Simulation summary

[rev-vdW-DF2] trigonal NbSi5CGe5 (space group P3m1, trigonal): N(E) within ~0.4 eV of EF = 0.397 states/eV per atom
[HSE06 hybrid DFT] trigonal Cs2LiRhF6 (space group P-3m1, trigonal), +1% uniaxial strain parallel to [11-20]: computed Eg = 4.79 eV
[HSE06 hybrid DFT] monoclinic K2RuO2F4 (space group C2/m, monoclinic): ρ = 3.461 g cm⁻³, average distance from each atom to its closest neighbor = 2.076 Å, conventional unit cell angle β = 92.38 degrees
[SevenNet-0 (machine-learned potential)] tetragonal MoCo3 (space group I4/mmm, tetragonal): ΔEf = -0.12 eV/atom; vs lab value: MoCo3 (P63/mmc): formation enthalpy = -21.2 kJ/mol (298 K, solid-electrolyte emf data)
[RPA@r2SCAN] cubic MgAu2Al (space group Fm-3m, cubic) (remark: doubtful: it includes the strain energy of another functional's geometry): ΔEf = -0.46 eV/atom
[r2SCAN meta-GGA] triclinic Ta3WB4 (space group P-1, triclinic): mean atomic volume = 11.0 Å³ per atom
[MACE-MPA-0 (machine-learned potential)] rhombohedral Hg3Al2Se6 (space group R3, rhombohedral): mean atomic volume = 29.0 Å³ per atom
[HSE06 hybrid DFT] cubic CoRu2Sb (space group Fm-3m, cubic), +2% isotropic strain within the (111) plane: net magnetization = 0.56 μB per atom
[vdW-DF-C09] tetragonal AuPd4 (space group I4/mmm, tetragonal): N(E) within ~0.2 eV of EF = 1.697 states/eV per atom
[evGW@r2SCAN] orthorhombic ordered Hf0.25Zr0.5Ti0.25O2 (space group C222, orthorhombic), -3% isotropic strain within the (010) plane: computed minimum direct band gap = 6.392 eV
[r2SCAN meta-GGA] cubic LuNi2 (space group Fd-3m, cubic), fixed ScNi2 cell: lowest optical phonon frequency at Γ (imaginary shown as negative) = 133.6 cm-1
[r2SCAN+rVV10] orthorhombic Sc2ZrNiCu2Al3 (space group Amm2, orthorhombic), +0.75% isotropic strain within the (100) plane: N(E) within ~0.2 eV of EF = 0.478 states/eV per atom, energy relative to the unstrained structure = 0.142 meV atom⁻¹, half-trace of the in-plane stress tensor (compression negative) = 0.460 GPa
[PET-MAD-S 1.6 (machine-learned potential)] tetragonal AgNaZnSiTe4 (space group I-4, tetragonal): mean atomic volume = 31.4 Å³ per atom
[PBEsol+D3(BJ)] trigonal Rb2Sn2SbBi (space group P3m1, trigonal): computed Eg = 0.18 eV
[rVV10] WZ AlAs, ε = +2% along [0001], all other strain components zero: computed minimum direct band gap = 1.282 eV; vs lab value: unstrained AlAs (zincblende, F-43m): smallest direct gap = 3.02 eV (300 K)
[MS0] orthorhombic NbAu5 (space group Cmmm, orthorhombic), +2% isotropic strain within the (001) plane: N(E) within ~0.2 eV of EF = 0.739 states/eV per atom, energy relative to the unstrained structure = 4.315 meV atom⁻¹, half-trace of the in-plane stress tensor (compression negative) = 2.013 GPa
[SevenNet-0 (machine-learned potential)] cubic Cu6SiO8 (space group F-43m, cubic): mean atomic volume = 14.3 Å³ per atom
[DFT (PBEsol)] orthorhombic LiHSe (space group Pmc21, orthorhombic), fixed LiHS cell (remark: without LO-TO splitting): highest-frequency Γ mode without LO–TO splitting = 2294 cm-1
[PET-MAD-S 1.6 (machine-learned potential)] monoclinic CuGaTeS (space group Cc, monoclinic), -2% isotropic strain within the (001) plane: mean atomic volume = 22.3 Å³ per atom
[DFT (PBEsol)] hexagonal RuNi5Cu2 (space group P-6m2, hexagonal): N(E) within ~0.2 eV of EF = 1.619 states/eV per atom, degree of spin polarisation around EF = -64.28 %
[r2SCAN-L] tetragonal Hf3Sc3Ru4Ir2 (space group P4/mmm, tetragonal): N(E) within ~0.4 eV of EF = 0.288 states/eV per atom
[DFT (PBEsol)] InTe (space group Pm-3m), at 6 GPa: mean atomic volume = 24.6 Å³ per atom; vs lab value: InTe (Fm-3m) at ambient pressure: volume = 29.22 Å³/atom (diffraction)
[MACE-MPA-0 (machine-learned potential)] tetragonal MgAg4P2 (space group P42/mnm, tetragonal): bulk modulus K = 66 GPa
[HSE06 hybrid DFT] orthorhombic Cs3NbO4 (space group Imm2, orthorhombic), +1.5% biaxial strain in (001), no Poisson relaxation: computed Eg = 4.70 eV